Calculated properties

formula & symmetry & theory & remark & result & measured \\
\hline
Ba₄CoO₅ & R3̄m & r²SCAN+U & - & maximum local magnetic moment 2.35 μB; magnetisation μ0M 0.00 T & - \\
BeCN₂ & R3m & r²SCAN+rVV10 & - & formation energy from the elements -0.52 eV per atom & - \\
LaRh3Be2 & P6/mmm & r²SCAN & - & mean atomic volume 14.7 Å³ per atom & - \\
AsHgRb & P6₃/mmc & r²SCAN & - & total magnetic moment per atom 0.00 μB/atom & - \\
KNi2Te3 & R-3m & GGA-PBE & - & total magnetic moment per atom 0.00 μB/atom & - \\
T-O₄TaY & I4₁/a & r²SCAN & - & mean atomic volume 12.3 Å³ per atom & O4TaY (P2/c): volume 12.21 Å³/atom (diffraction) \\
CeHg₂ & P6/mmm & GGA-PBE & - & total magnetic moment per atom 0.45 μB/atom & - \\
MoSmTe₅ & P1̄ & r²SCAN & - & mean atomic volume 30.2 Å³ per atom & - \\
HfInPt₂Y & P4₂/mnm & r²SCAN & - & total magnetic moment per atom 0.00 μB/atom & - \\
IrLi₃O₄ & P1̄ & r²SCAN & the magnetic order is undecided & maximum local magnetic moment 0.75 μB; magnetisation μ0M 0.00 T; magnetic energy difference ΔE = E_other − EFM (lowest-energy other order) -1 meV per magnetic atom & - \\
Cl₆VZr & P3̄1c & r²SCAN+U+rVV10 & - & calculated direct band gap 1.88 eV & - \\
A15 AuV₃ & - & GGA-PBEsol & - & mass per unit volume 10.45 g/cm^3; Fermi-level density of states 1.90 per eV per atom & - \\